Calculated properties

HSE03 run on NaBaZrBiO6 in F-43m finished: calculated band gap = 2.78 eV
r2SCAN run on ScCu2GaO4 in P-3m1, uniaxial strain ε = -0.8% along [0001] finished: calculated smallest direct gap = 2.061 eV
PBEsol run on CdZnTe2 in P3m1, under 6 GPa pressure finished: lowest optical phonon at the zone centre (negative if imaginary) = 18.11 cm⁻¹
PET-OMat-S (machine-learned potential) run on PdNiGe4 in R-3m (remark: without LO-TO splitting) finished: top optical phonon = 201 cm⁻¹
PET-OMAD-S (machine-learned potential) run on WAsBi in Pmn21 (remark: without LO-TO splitting) finished: top optical phonon = 269 cm⁻¹
PET-OMat-S (machine-learned potential) run on Pb3SnTi2O9 in Pmm2, under biaxial strain of +3.6% in the (010) plane finished: energy relative to the unstrained cell = 11.20 meV/atom, mean in-plane stress, positive in tension = 3.247 GPa
PET-OMAD-S (machine-learned potential) run on In6Se7 in P21/m, under biaxial strain of +2.4% in the (001) plane finished: volume = 25.9 Å³ per atom [lab value: unstrained In6Se7 (P21): volume 25.55 Å³/atom (diffraction)]
PBEsol run on LiMn3Fe2O8 in R3m, under 3 GPa pressure finished: change in volume = -1.513 %
PET-MAD-S 1.6+D3(BJ) (machine-learned potential) run on MgGeN2 (magnesium germanium nitride) in P3m1, under +4.5% shear between [1-100] and [0001] finished: lowest optical phonon at the zone centre (negative if imaginary) = 166.0 cm⁻¹
PBE run on wurtzite indium monophosphide in P63mc finished: calculated smallest direct gap = 0.502 eV [lab value: InP (P63mc): band gap 1.42 eV (nanostructure, 300 K, photoluminescence)]
PBEsol run on Cd2MnSeTe2 in Imm2, under biaxial strain of -1% in the (001) plane (remark: doubtful: the gap is so narrow that the bands may be inverted) finished: mean electron mass = 0.04 electron masses
LDA run on Co3Cu4 in R-3m, under biaxial strain of +3% in the (0001) plane finished: net moment = 0.62 μB per atom